At the r2SCAN+rVV10 level, Ag2GeTe3 (space group Cc, no. 9) shows a magnetic moment of 0.0 μB per atom.
At the r2SCAN level, LaRu3Ge2 (space group P6/mmm, no. 191) shows a formation energy of -0.5 eV per atom.
At the r2SCAN+rVV10 level, IBr (space group Cmcm) shows a density of 4.71 g/cm³, an energy above competing phases of -21 meV/atom and a cohesive energy of 1.54 eV/atom. Measurements on IBr (Cmc21) find a density of 4.4157 g/cm³ (273 K).
According to PBE, CdI2 (cadmium iodide) (space group P-3m1, no. 164) has a magnetic moment of 0.0 μB per atom.
At the PBE level, KI (potassium iodide) (space group Cmcm, no. 63) shows a density of 3.11 g/cm³, an energy above competing phases of 49 meV/atom and a cohesive energy of 2.54 eV/atom. In the lab, KI (Fm-3m) shows a density of 3.13 g/cm³ (theoretical density) and a cohesive energy of 124.3 kcal/mol (298 K).
At the PBE level, KSrMn2Sb4 (space group P4mm, no. 99) shows a volume of 30 Å³ per atom.
At the r2SCAN level, CaSc2F8 (space group C2/m, no. 12) shows a density of 3.87 g/cm³, an energy above competing phases of 44 meV/atom and a cohesive energy of 5.77 eV/atom.
According to PBE, Hf5GaSb3 (space group P6_3/mcm, no. 193) has a density of 11.80 g/cm³, a cohesive energy of 5.29 eV/atom and a states at Fermi level of 0.41 per eV per atom. When it is measured, the density is 12.398 g/cm³ (hexagonal, X-ray density).
At the HSE06 level, NaBiO2 (space group Cc) shows a theoretical least direct gap of 2.03 eV.
According to r2SCAN, Ho4In2O9 (space group C2/m, no. 12) (remark: 4f moments left out) has a magnetic moment of 0.0 μB per atom.
At the r2SCAN level, Na3ZnMnO5 (space group P2_1, no. 4) shows a theoretical band gap of 1.8 eV.
According to HSE06, Ca2SBr2 (space group P-3m1, no. 164) has a theoretical least direct gap of 5.30 eV.
According to r2SCAN+U, KTiO2 (space group I-42d) has a largest altermagnetic splitting of 0.00 eV, a mean altermagnetic splitting of 0.001 eV and a lead of the best altermagnetic order over the best other of 6.6 meV per magnetic atom.
According to PBE, NaOCN (sodium cyanate) (space group Fdd2, no. 43) has a volume of 17 Å³ per atom.
According to r2SCAN, LiFeCr4S8 (space group F-43m, no. 216) has a volume of 18 Å³ per atom.
At the r2SCAN level, Zr3Co4Sn3 (space group Imm2, no. 44) shows a magnetic moment of 0.0 μB per atom.
According to HSE06, TeO2 (space group P212121) has a theoretical least direct gap of 4.44 eV. In the lab, TeO2 (alpha-TeO2 (paratellurite), P41212) shows a smallest direct gap of 3.79 eV (powder, diffuse reflectance spectroscopy).
At the r2SCAN level, BaInSn (space group Pnma, no. 62) shows a theoretical band gap of 0.0 eV.
At the r2SCAN level, LiOCN (lithium cyanate) (space group R3m, no. 160) shows a formation energy of -1.1 eV per atom.
At the r2SCAN+rVV10 level, CrF3 (space group I4132) shows a density of 2.53 g/cm³, an energy above competing phases of 134 meV/atom and a cohesive energy of 4.60 eV/atom. Experiment gives CrF3 (R-3c) a cohesive energy of 4.35 eV per atom (heats of formation). Experiment gives CrF3 (rhombohedral, R-3c) a density of 3.8 g/cm³.
According to r2SCAN, Ti4Re3Cu (space group P4/mmm, no. 123) has a formation energy of -0.4 eV per atom.
According to PBE, LaCoPd4 (space group P4/mmm, no. 123) has a magnetic moment of 0.0 μB per atom.
At the r2SCAN level, W3P (space group Pm-3n, no. 223) (no spin) shows a theoretical band gap of 0.0 eV. When W3P (I-4) is measured, the band gap is 0 eV (a metal, no gap).
According to r2SCAN, KTh2Se6 (space group Immm, no. 71) has a volume of 29 Å³ per atom.
At the AFQMC on cohesion (with the RPA's size correction) level, BaBe3O4 (space group P-62c) shows a cohesive energy by AFQMC of 5.93 eV per atom and a share of the cohesive energy that comes from correlation of 27 %.
At the PBE level, ScAl3C3 (space group P6_3/mmc, no. 194) shows a density of 3.28 g/cm³, an energy above competing phases of -88 meV/atom, a cohesive energy of 5.78 eV/atom and a states at Fermi level of 0.01 per eV per atom.
At the r2SCAN level, La2Cu2Ga (space group P4/mbm) shows a density of 6.87 g/cm³, an energy above competing phases of 79 meV/atom, a cohesive energy of 4.01 eV/atom and a states at Fermi level of 0.66 per eV per atom.
According to r2SCAN+U, Rb2Cr3F9 (space group P1, no. 1) has a density of 3.99 g/cm³.
At the HSE06 level, γ-lithium aluminate shows a magnetic moment of 0.0 μB per atom.
At the r2SCAN's harmonic phonons, and in part a learned potential's expansion of a structure that it relaxed and DFT didn't level, PbF2 (space group Fm-3m) shows a zero-point shift of the gap, with r2SCAN's phonons of -831 meV, a shift of the gap at 300 K from the static crystal's, with r2SCAN's phonons of -1240 meV and a change of the gap with temperature near 300 K, with r2SCAN's phonons of -2.392 meV/K.
At the PBE level, MoCl3 (space group Pmmn) shows a magnetic moment of 0.0 μB per atom.
At the r2SCAN level, Cs2PdClF5 (space group I4mm, no. 107) shows a volume of 22 Å³ per atom.